Simulation summary

| crystal | symmetry | case | expt. | theory | remark | result |
|---|---|---|---|---|---|---|
| SrAl₂ZrO₆ | No. 44 | at 3 GPa | - | rigid-ion Morse (force field) | - | volume 10.3 Å³ per atom |
| GaAlN₂ | No. 156 | P3m1 site ordering, fraction of unlike pairs = 33% | - | GGA-PBEsol | - | lattice constant a 3.148 Å; lattice constant c 15.29 Å; density 4.734 g/cm³; mean distance to the nearest neighbour 1.911 Å |
| CaHfMoO₆ | No. 216 | - | - | GGA-PBE | - | volume 13.9 Å³ per atom |
| orthorhombic FeSe₂ | - | - | a = 4.789, b = 5.777, c = 3.579 Å (148 K, diffraction, on the paper's own axes), density 7.134 g/cm³ (300 K) | GGA-PBEsol | - | lattice constant a 4.726 Å; lattice constant b 5.694 Å; lattice constant c 3.549 Å; density 7.435 g/cm³; mean distance to the nearest neighbour 2.330 Å |
| CuPt-ordered Ga₂PAs | - | - | - | PET-MAD-S 1.6 (machine-learned potential) | - | volume 21.5 Å³ per atom |
| SnGe | No. 44 | under biaxial strain of -1.2% in the (100) plane | - | GGA-PBEsol | - | calculated band gap 0.00 eV |
| NaCl-type InSb | - | uniaxially strained by +0.5% along [111] | - | r²SCAN | doubtful: the k-mesh, or the interpolation on it, may be too coarse | density of states within about 0.2 eV of the Fermi level 0.608 states/eV per atom; mean Fermi velocity 9.779 10⁵ m/s |
| AuNiO₂ | No. 194 | under uniaxial strain of +3% in the [1-100] direction, other dimensions fixed | - | DFT-LDA | - | density of states within about 0.2 eV of the Fermi level 0.606 states/eV per atom; spin polarisation near the Fermi level 40.29 %; largest spin moment on one atom 0.428 μB |
| Sr₂CoAl₃O₈ | No. 4 | - | - | r²SCAN | - | largest spin moment on one atom 2.990 μB |
| TiS₂ | No. 164 | - | - | LDA (VWN) | - | density of states within about 0.2 eV of the Fermi level 0.210 states/eV per atom; mean Fermi velocity 3.591 10⁵ m/s |
| SrFCl | No. 129 | - | C11 93.8 GPa (ultrasonic and Brillouin scattering), C12 29.6 GPa (ultrasonic and Brillouin scattering), C33 76.8 GPa (ultrasonic and Brillouin scattering) | SevenNet-l3i5 (machine-learned potential) | - | shear modulus (Hill average) 22.38 GPa; Young's modulus (Hill average) 58.06 GPa; elastic constant C11 83.98 GPa; elastic constant C12 24.66 GPa; elastic constant C13 36.72 GPa; elastic constant C33 65.47 GPa |
| ZnCl₂ | No. 166 | - | ZnCl2 (P21/c): volume 25.10 Å³/atom (diffraction) | r2SCAN+rVV10 | - | volume 21.0 Å³ per atom |